First-principles data

1. Rh3Te4 [C2/m], element: Te: a learned potential, harmonic, on a structure that the potential relaxed and DFT didn't minimum optical mode frequency at Γ from a machine-learning force field (MLFF, imaginary modes negative) 72 cm⁻¹, ML-potential frequency of the top Gamma-point phonon excluding the LO shift 204 cm⁻¹, minimum phonon frequency over cell-doubling q-points with a machine-learned interatomic potential (negative values denote imaginary frequencies) 46 cm⁻¹, largest imaginary phonon frequency from a machine-learning potential (given as negative, 0 if none) 0 cm⁻¹, highest phonon frequency from a machine-learned interatomic potential 206 cm⁻¹, mean phonon frequency ⟨ω⟩ (MLIP) 137 cm⁻¹
2. layered perovskite Sr2TiO4: a learned potential, harmonic, on a structure that the potential relaxed and DFT didn't minimum optical mode frequency at Γ from a machine-learning force field (MLFF, imaginary modes negative) 123 cm⁻¹, ML-potential frequency of the top Gamma-point phonon excluding the LO shift 580 cm⁻¹, minimum phonon frequency over cell-doubling q-points with a machine-learned interatomic potential (negative values denote imaginary frequencies) 72 cm⁻¹, largest imaginary phonon frequency from a machine-learning potential (given as negative, 0 if none) 0 cm⁻¹, highest phonon frequency from a machine-learned interatomic potential 842 cm⁻¹, mean phonon frequency ⟨ω⟩ (MLIP) 307 cm⁻¹ [experiment: highest zone-centre phonon = 578 cm⁻¹ (powder, Raman)]
3. Ni2Po2Br [R-3m]: PET-MAD, harmonic, on a structure that the potential relaxed and DFT didn't minimum optical mode frequency at Γ from a machine-learning force field (MLFF, imaginary modes negative) 45 cm⁻¹, ML-potential frequency of the top Gamma-point phonon excluding the LO shift 232 cm⁻¹, minimum phonon frequency over cell-doubling q-points with a machine-learned interatomic potential (negative values denote imaginary frequencies) -37 cm⁻¹, largest imaginary phonon frequency from a machine-learning potential (given as negative, 0 if none) -37 cm⁻¹, highest phonon frequency from a machine-learned interatomic potential 244 cm⁻¹
4. KBi2O2F3 [I4/mmm, tetragonal]: PET-MAD, harmonic, on a structure that the potential relaxed and DFT didn't minimum optical mode frequency at Γ from a machine-learning force field (MLFF, imaginary modes negative) -79 cm⁻¹, ML-potential frequency of the top Gamma-point phonon excluding the LO shift 548 cm⁻¹, minimum phonon frequency over cell-doubling q-points with a machine-learned interatomic potential (negative values denote imaginary frequencies) -89 cm⁻¹, largest imaginary phonon frequency from a machine-learning potential (given as negative, 0 if none) -89 cm⁻¹, highest phonon frequency from a machine-learned interatomic potential 589 cm⁻¹
5. titanium tantalum hydride (TiTaH4) [I4_1/amd, tetragonal], element: H: PET-MAD, harmonic, on a structure that the potential relaxed and DFT didn't minimum optical mode frequency at Γ from a machine-learning force field (MLFF, imaginary modes negative) 120 cm⁻¹, ML-potential frequency of the top Gamma-point phonon excluding the LO shift 1417 cm⁻¹, minimum phonon frequency over cell-doubling q-points with a machine-learned interatomic potential (negative values denote imaginary frequencies) 66 cm⁻¹, largest imaginary phonon frequency from a machine-learning potential (given as negative, 0 if none) 0 cm⁻¹, highest phonon frequency from a machine-learned interatomic potential 1421 cm⁻¹, mean phonon frequency ⟨ω⟩ (MLIP) 888 cm⁻¹
6. LiSb5S8 [C2/m, monoclinic]: a learned potential, harmonic, on a structure that the potential relaxed and DFT didn't minimum optical mode frequency at Γ from a machine-learning force field (MLFF, imaginary modes negative) -45 cm⁻¹, ML-potential frequency of the top Gamma-point phonon excluding the LO shift 418 cm⁻¹, minimum phonon frequency over cell-doubling q-points with a machine-learned interatomic potential (negative values denote imaginary frequencies) -104 cm⁻¹, largest imaginary phonon frequency from a machine-learning potential (given as negative, 0 if none) -104 cm⁻¹, highest phonon frequency from a machine-learned interatomic potential 430 cm⁻¹
7. NaPb2SbTe4 [C2/m, monoclinic]: a learned potential, harmonic, on a structure that the potential relaxed and DFT didn't minimum optical mode frequency at Γ from a machine-learning force field (MLFF, imaginary modes negative) 21 cm⁻¹, ML-potential frequency of the top Gamma-point phonon excluding the LO shift 157 cm⁻¹, minimum phonon frequency over cell-doubling q-points with a machine-learned interatomic potential (negative values denote imaginary frequencies) 26 cm⁻¹, largest imaginary phonon frequency from a machine-learning potential (given as negative, 0 if none) 0 cm⁻¹, highest phonon frequency from a machine-learned interatomic potential 168 cm⁻¹, mean phonon frequency ⟨ω⟩ (MLIP) 85 cm⁻¹
8. Li-Ba-Cd compound Li7BaCd [P4/mmm, tetragonal], element: Ba: a learned potential, harmonic, on a structure that the potential relaxed and DFT didn't minimum optical mode frequency at Γ from a machine-learning force field (MLFF, imaginary modes negative) 35 cm⁻¹, ML-potential frequency of the top Gamma-point phonon excluding the LO shift 342 cm⁻¹, minimum phonon frequency over cell-doubling q-points with a machine-learned interatomic potential (negative values denote imaginary frequencies) -34 cm⁻¹, largest imaginary phonon frequency from a machine-learning potential (given as negative, 0 if none) -34 cm⁻¹, highest phonon frequency from a machine-learned interatomic potential 347 cm⁻¹
9. LiBF4 [I4_1/amd, tetragonal]: a learned potential, harmonic, on a structure that the potential relaxed and DFT didn't minimum optical mode frequency at Γ from a machine-learning force field (MLFF, imaginary modes negative) 59 cm⁻¹, ML-potential frequency of the top Gamma-point phonon excluding the LO shift 1125 cm⁻¹, minimum phonon frequency over cell-doubling q-points with a machine-learned interatomic potential (negative values denote imaginary frequencies) 31 cm⁻¹, largest imaginary phonon frequency from a machine-learning potential (given as negative, 0 if none) 0 cm⁻¹, highest phonon frequency from a machine-learned interatomic potential 1241 cm⁻¹, mean phonon frequency ⟨ω⟩ (MLIP) 432 cm⁻¹
10. SrCO3 [Ama2, orthorhombic]: PET-MAD, harmonic (on a structure that the potential relaxed and DFT didn't) minimum optical mode frequency at Γ from a machine-learning force field (MLFF, imaginary modes negative) 59 cm⁻¹, ML-potential frequency of the top Gamma-point phonon excluding the LO shift 1515 cm⁻¹, minimum phonon frequency over cell-doubling q-points with a machine-learned interatomic potential (negative values denote imaginary frequencies) -57 cm⁻¹, largest imaginary phonon frequency from a machine-learning potential (given as negative, 0 if none) -57 cm⁻¹, highest phonon frequency from a machine-learned interatomic potential 1548 cm⁻¹ [experiment: SrCO3 (Pnma): highest zone-centre phonon = 1546 cm⁻¹ (298 K, Raman spectroscopy)]
11. titanium technetium ruthenium antimonide (TiTcRuSb) [F-43m, cubic], element: Sb: a learned potential, harmonic, on a structure that the potential relaxed and DFT didn't minimum optical mode frequency at Γ from a machine-learning force field (MLFF, imaginary modes negative) 210 cm⁻¹, ML-potential frequency of the top Gamma-point phonon excluding the LO shift 244 cm⁻¹, minimum phonon frequency over cell-doubling q-points with a machine-learned interatomic potential (negative values denote imaginary frequencies) 132 cm⁻¹, largest imaginary phonon frequency from a machine-learning potential (given as negative, 0 if none) 0 cm⁻¹, highest phonon frequency from a machine-learned interatomic potential 323 cm⁻¹, mean phonon frequency ⟨ω⟩ (MLIP) 201 cm⁻¹
12. cesium cadmium phosphide (CsCdP) [P4/nmm, tetragonal]: a learned potential, harmonic, on a structure that the potential relaxed and DFT didn't minimum optical mode frequency at Γ from a machine-learning force field (MLFF, imaginary modes negative) 63 cm⁻¹, ML-potential frequency of the top Gamma-point phonon excluding the LO shift 255 cm⁻¹, minimum phonon frequency over cell-doubling q-points with a machine-learned interatomic potential (negative values denote imaginary frequencies) 24 cm⁻¹, largest imaginary phonon frequency from a machine-learning potential (given as negative, 0 if none) 0 cm⁻¹, highest phonon frequency from a machine-learned interatomic potential 265 cm⁻¹, mean phonon frequency ⟨ω⟩ (MLIP) 126 cm⁻¹
13. vanadium oxide (V2O5) [P4/n, tetragonal]: a learned potential, harmonic, on a structure that the potential relaxed and DFT didn't minimum optical mode frequency at Γ from a machine-learning force field (MLFF, imaginary modes negative) 53 cm⁻¹, ML-potential frequency of the top Gamma-point phonon excluding the LO shift 1007 cm⁻¹, minimum phonon frequency over cell-doubling q-points with a machine-learned interatomic potential (negative values denote imaginary frequencies) -31 cm⁻¹, largest imaginary phonon frequency from a machine-learning potential (given as negative, 0 if none) -31 cm⁻¹, highest phonon frequency from a machine-learned interatomic potential 1047 cm⁻¹ [experiment: V2O5 (Pmmn): highest zone-centre phonon = 992 cm⁻¹ (Raman spectroscopy)]
14. calcium gold germanide (CaAu2Ge2) [I4/mmm, tetragonal], element: Ca: a learned potential, harmonic, on a structure that the potential relaxed and DFT didn't minimum optical mode frequency at Γ from a machine-learning force field (MLFF, imaginary modes negative) 20 cm⁻¹, ML-potential frequency of the top Gamma-point phonon excluding the LO shift 257 cm⁻¹, minimum phonon frequency over cell-doubling q-points with a machine-learned interatomic potential (negative values denote imaginary frequencies) 26 cm⁻¹, largest imaginary phonon frequency from a machine-learning potential (given as negative, 0 if none) 0 cm⁻¹, highest phonon frequency from a machine-learned interatomic potential 260 cm⁻¹, mean phonon frequency ⟨ω⟩ (MLIP) 120 cm⁻¹
15. Ca3MgGe3Si2O14 [P321]: a learned potential, harmonic, on a structure that the potential relaxed and DFT didn't minimum optical mode frequency at Γ from a machine-learning force field (MLFF, imaginary modes negative) 78 cm⁻¹, ML-potential frequency of the top Gamma-point phonon excluding the LO shift 1035 cm⁻¹, minimum phonon frequency over cell-doubling q-points with a machine-learned interatomic potential (negative values denote imaginary frequencies) 52 cm⁻¹, largest imaginary phonon frequency from a machine-learning potential (given as negative, 0 if none) 0 cm⁻¹, highest phonon frequency from a machine-learned interatomic potential 1093 cm⁻¹, mean phonon frequency ⟨ω⟩ (MLIP) 436 cm⁻¹
16. NiTe2 [C2/c]: a learned potential, harmonic, on a structure that the potential relaxed and DFT didn't minimum optical mode frequency at Γ from a machine-learning force field (MLFF, imaginary modes negative) 61 cm⁻¹, ML-potential frequency of the top Gamma-point phonon excluding the LO shift 274 cm⁻¹, minimum phonon frequency over cell-doubling q-points with a machine-learned interatomic potential (negative values denote imaginary frequencies) -3 cm⁻¹, highest phonon frequency from a machine-learned interatomic potential 275 cm⁻¹
17. Ir-Al compound IrAl2 [Fm-3m, cubic]: a learned potential, harmonic, on a structure that the potential relaxed and DFT didn't minimum optical mode frequency at Γ from a machine-learning force field (MLFF, imaginary modes negative) 246 cm⁻¹, ML-potential frequency of the top Gamma-point phonon excluding the LO shift 330 cm⁻¹, minimum phonon frequency over cell-doubling q-points with a machine-learned interatomic potential (negative values denote imaginary frequencies) 61 cm⁻¹, largest imaginary phonon frequency from a machine-learning potential (given as negative, 0 if none) 0 cm⁻¹, highest phonon frequency from a machine-learned interatomic potential 359 cm⁻¹, mean phonon frequency ⟨ω⟩ (MLIP) 217 cm⁻¹
18. sodium gold antimonide (Na2AuSb) [Cmcm, orthorhombic], element: Na: PET-OMAD, harmonic (on a structure that the potential relaxed and DFT didn't) minimum optical mode frequency at Γ from a machine-learning force field (MLFF, imaginary modes negative) 44 cm⁻¹, ML-potential frequency of the top Gamma-point phonon excluding the LO shift 198 cm⁻¹, minimum phonon frequency over cell-doubling q-points with a machine-learned interatomic potential (negative values denote imaginary frequencies) 29 cm⁻¹, largest imaginary phonon frequency from a machine-learning potential (given as negative, 0 if none) 0 cm⁻¹, highest phonon frequency from a machine-learned interatomic potential 201 cm⁻¹, mean phonon frequency ⟨ω⟩ (MLIP) 110 cm⁻¹
19. YAg3Ga2 [P6/mmm], element: Y: PET-MAD, harmonic, on a structure that the potential relaxed and DFT didn't minimum optical mode frequency at Γ from a machine-learning force field (MLFF, imaginary modes negative) 9 cm⁻¹, ML-potential frequency of the top Gamma-point phonon excluding the LO shift 227 cm⁻¹, minimum phonon frequency over cell-doubling q-points with a machine-learned interatomic potential (negative values denote imaginary frequencies) -15 cm⁻¹, largest imaginary phonon frequency from a machine-learning potential (given as negative, 0 if none) -15 cm⁻¹, highest phonon frequency from a machine-learned interatomic potential 254 cm⁻¹
20. KBaZrNbO6 [F-43m]: a learned potential, harmonic, on a structure that the potential relaxed and DFT didn't minimum optical mode frequency at Γ from a machine-learning force field (MLFF, imaginary modes negative) 108 cm⁻¹, ML-potential frequency of the top Gamma-point phonon excluding the LO shift 865 cm⁻¹, minimum phonon frequency over cell-doubling q-points with a machine-learned interatomic potential (negative values denote imaginary frequencies) 95 cm⁻¹, largest imaginary phonon frequency from a machine-learning potential (given as negative, 0 if none) 0 cm⁻¹, highest phonon frequency from a machine-learned interatomic potential 865 cm⁻¹, mean phonon frequency ⟨ω⟩ (MLIP) 305 cm⁻¹
21. sodium iridium silicide (NaIr2Si2) [I4/mmm, tetragonal]: a learned potential, harmonic, on a structure that the potential relaxed and DFT didn't minimum optical mode frequency at Γ from a machine-learning force field (MLFF, imaginary modes negative) 140 cm⁻¹, ML-potential frequency of the top Gamma-point phonon excluding the LO shift 475 cm⁻¹, minimum phonon frequency over cell-doubling q-points with a machine-learned interatomic potential (negative values denote imaginary frequencies) 59 cm⁻¹, largest imaginary phonon frequency from a machine-learning potential (given as negative, 0 if none) 0 cm⁻¹, highest phonon frequency from a machine-learned interatomic potential 475 cm⁻¹, mean phonon frequency ⟨ω⟩ (MLIP) 238 cm⁻¹
22. rubidium vanadium tungsten oxide (RbVWO6) [Cc, monoclinic], element: Rb: a learned potential, harmonic, on a structure that the potential relaxed and DFT didn't minimum optical mode frequency at Γ from a machine-learning force field (MLFF, imaginary modes negative) 44 cm⁻¹, ML-potential frequency of the top Gamma-point phonon excluding the LO shift 973 cm⁻¹, minimum phonon frequency over cell-doubling q-points with a machine-learned interatomic potential (negative values denote imaginary frequencies) 36 cm⁻¹, largest imaginary phonon frequency from a machine-learning potential (given as negative, 0 if none) 0 cm⁻¹, highest phonon frequency from a machine-learned interatomic potential 997 cm⁻¹, mean phonon frequency ⟨ω⟩ (MLIP) 375 cm⁻¹
23. Pt-Be-Zn compound PtBeZn [P6_3/mmc, hexagonal], element: Be: a learned potential, harmonic, on a structure that the potential relaxed and DFT didn't minimum optical mode frequency at Γ from a machine-learning force field (MLFF, imaginary modes negative) 32 cm⁻¹, ML-potential frequency of the top Gamma-point phonon excluding the LO shift 439 cm⁻¹, minimum phonon frequency over cell-doubling q-points with a machine-learned interatomic potential (negative values denote imaginary frequencies) -41 cm⁻¹, largest imaginary phonon frequency from a machine-learning potential (given as negative, 0 if none) -41 cm⁻¹, highest phonon frequency from a machine-learned interatomic potential 451 cm⁻¹
24. rubidium thallium bismuth telluride (RbTl4BiTe2) [P4/mmm, tetragonal], element: Rb: PET-MAD, harmonic (on a structure that the potential relaxed and DFT didn't) minimum optical mode frequency at Γ from a machine-learning force field (MLFF, imaginary modes negative) 13 cm⁻¹, ML-potential frequency of the top Gamma-point phonon excluding the LO shift 105 cm⁻¹, minimum phonon frequency over cell-doubling q-points with a machine-learned interatomic potential (negative values denote imaginary frequencies) -4 cm⁻¹, largest imaginary phonon frequency from a machine-learning potential (given as negative, 0 if none) -11 cm⁻¹, highest phonon frequency from a machine-learned interatomic potential 105 cm⁻¹
25. strontium calcium tungsten oxide (SrCa2WO6) [R3, rhombohedral]: a learned potential, harmonic, on a structure that the potential relaxed and DFT didn't minimum optical mode frequency at Γ from a machine-learning force field (MLFF, imaginary modes negative) 131 cm⁻¹, ML-potential frequency of the top Gamma-point phonon excluding the LO shift 823 cm⁻¹, minimum phonon frequency over cell-doubling q-points with a machine-learned interatomic potential (negative values denote imaginary frequencies) 58 cm⁻¹, largest imaginary phonon frequency from a machine-learning potential (given as negative, 0 if none) 0 cm⁻¹, highest phonon frequency from a machine-learned interatomic potential 825 cm⁻¹, mean phonon frequency ⟨ω⟩ (MLIP) 335 cm⁻¹
26. ZrAu2Zn [P4/mmm]: a learned potential, harmonic, on a structure that the potential relaxed and DFT didn't minimum optical mode frequency at Γ from a machine-learning force field (MLFF, imaginary modes negative) 76 cm⁻¹, ML-potential frequency of the top Gamma-point phonon excluding the LO shift 177 cm⁻¹, minimum phonon frequency over cell-doubling q-points with a machine-learned interatomic potential (negative values denote imaginary frequencies) 41 cm⁻¹, largest imaginary phonon frequency from a machine-learning potential (given as negative, 0 if none) -8 cm⁻¹, highest phonon frequency from a machine-learned interatomic potential 220 cm⁻¹
27. copper zinc thallium phosphide (CuZnTlP4) [I-4m2, tetragonal], element: Tl: a learned potential, harmonic, on a structure that the potential relaxed and DFT didn't minimum optical mode frequency at Γ from a machine-learning force field (MLFF, imaginary modes negative) 37 cm⁻¹, ML-potential frequency of the top Gamma-point phonon excluding the LO shift 499 cm⁻¹, minimum phonon frequency over cell-doubling q-points with a machine-learned interatomic potential (negative values denote imaginary frequencies) 25 cm⁻¹, largest imaginary phonon frequency from a machine-learning potential (given as negative, 0 if none) 0 cm⁻¹, highest phonon frequency from a machine-learned interatomic potential 499 cm⁻¹, mean phonon frequency ⟨ω⟩ (MLIP) 210 cm⁻¹
28. lead indium telluride (Pb2In2Te3) [R-3m, rhombohedral], element: In: PET-OMAD, harmonic (on a structure that the potential relaxed and DFT didn't) minimum optical mode frequency at Γ from a machine-learning force field (MLFF, imaginary modes negative) 46 cm⁻¹, ML-potential frequency of the top Gamma-point phonon excluding the LO shift 117 cm⁻¹, minimum phonon frequency over cell-doubling q-points with a machine-learned interatomic potential (negative values denote imaginary frequencies) 24 cm⁻¹, largest imaginary phonon frequency from a machine-learning potential (given as negative, 0 if none) 0 cm⁻¹, highest phonon frequency from a machine-learned interatomic potential 121 cm⁻¹, mean phonon frequency ⟨ω⟩ (MLIP) 71 cm⁻¹
29. sodium mercury thallium antimonide (Na4HgTlSb) [R3m, rhombohedral]: PET-OMAD, harmonic (on a structure that the potential relaxed and DFT didn't) minimum optical mode frequency at Γ from a machine-learning force field (MLFF, imaginary modes negative) 32 cm⁻¹, ML-potential frequency of the top Gamma-point phonon excluding the LO shift 199 cm⁻¹, minimum phonon frequency over cell-doubling q-points with a machine-learned interatomic potential (negative values denote imaginary frequencies) 17 cm⁻¹, largest imaginary phonon frequency from a machine-learning potential (given as negative, 0 if none) 0 cm⁻¹, highest phonon frequency from a machine-learned interatomic potential 204 cm⁻¹, mean phonon frequency ⟨ω⟩ (MLIP) 97 cm⁻¹
30. barium palladium hydride (BaPdH3) [I4/mcm, tetragonal]: a learned potential, harmonic, on a structure that the potential relaxed and DFT didn't minimum optical mode frequency at Γ from a machine-learning force field (MLFF, imaginary modes negative) 84 cm⁻¹, ML-potential frequency of the top Gamma-point phonon excluding the LO shift 1379 cm⁻¹, minimum phonon frequency over cell-doubling q-points with a machine-learned interatomic potential (negative values denote imaginary frequencies) -9 cm⁻¹, largest imaginary phonon frequency from a machine-learning potential (given as negative, 0 if none) -41 cm⁻¹, highest phonon frequency from a machine-learned interatomic potential 1380 cm⁻¹
31. gadolinium manganese hydride (GdMn2H6) [F-43m, cubic], element: H: PET-OMat, harmonic, on a structure that the potential relaxed and DFT didn't minimum optical mode frequency at Γ from a machine-learning force field (MLFF, imaginary modes negative) -163 cm⁻¹, ML-potential frequency of the top Gamma-point phonon excluding the LO shift 1766 cm⁻¹, minimum phonon frequency over cell-doubling q-points with a machine-learned interatomic potential (negative values denote imaginary frequencies) -191 cm⁻¹, largest imaginary phonon frequency from a machine-learning potential (given as negative, 0 if none) -191 cm⁻¹, highest phonon frequency from a machine-learned interatomic potential 1766 cm⁻¹
32. Hf-Ir compound Hf3Ir [I-42m, tetragonal]: a learned potential, harmonic, on a structure that the potential relaxed and DFT didn't minimum optical mode frequency at Γ from a machine-learning force field (MLFF, imaginary modes negative) 47 cm⁻¹, ML-potential frequency of the top Gamma-point phonon excluding the LO shift 153 cm⁻¹, minimum phonon frequency over cell-doubling q-points with a machine-learned interatomic potential (negative values denote imaginary frequencies) 12 cm⁻¹, largest imaginary phonon frequency from a machine-learning potential (given as negative, 0 if none) 0 cm⁻¹, highest phonon frequency from a machine-learned interatomic potential 159 cm⁻¹, mean phonon frequency ⟨ω⟩ (MLIP) 105 cm⁻¹